Calculated properties

Calculations on Mg2HfZrN4 (#10) (+1% (001) biaxial strain) with rev-vdW-DF2 yield a hole mass (harmonic mean over directions) of 0.499 m_e.

Calculations on cubic Laves phase ScNi2 with r2SCAN+rVV10 yield a volume of 13 Å³/atom. Measurements on it find a volume of 13.84 Å³/atom (diffraction).

Calculations on CaLi2Al (#194) with LDA yield a density of states within about 0.2 eV of the Fermi level of 0.565 states/eV per atom.

With r2SCAN, we obtain for P2Te3 (#12) (remark: doubtful: it includes the strain energy of another functional's geometry) a formation energy of 0.2 eV/atom.

Calculations on Ca3Zn2Ga (P-3m1) with r2SCAN yield a density of states within about 0.4 eV of the Fermi level of 0.534 states/eV per atom.

With r2SCAN, we obtain for Mg2KAlTe4 (I-42m) a formation energy of -0.9 eV/atom.

Calculations on ordered TaW0.25Mo0.75 (#12) with EAM (force field) yield a transverse speed of sound in a polycrystal of 2.478 km/s and an elastic Debye temperature of 323.0 K.

Calculations on W4Mo3 (#166) with r2SCAN+rVV10 yield a volume of 16 Å³/atom.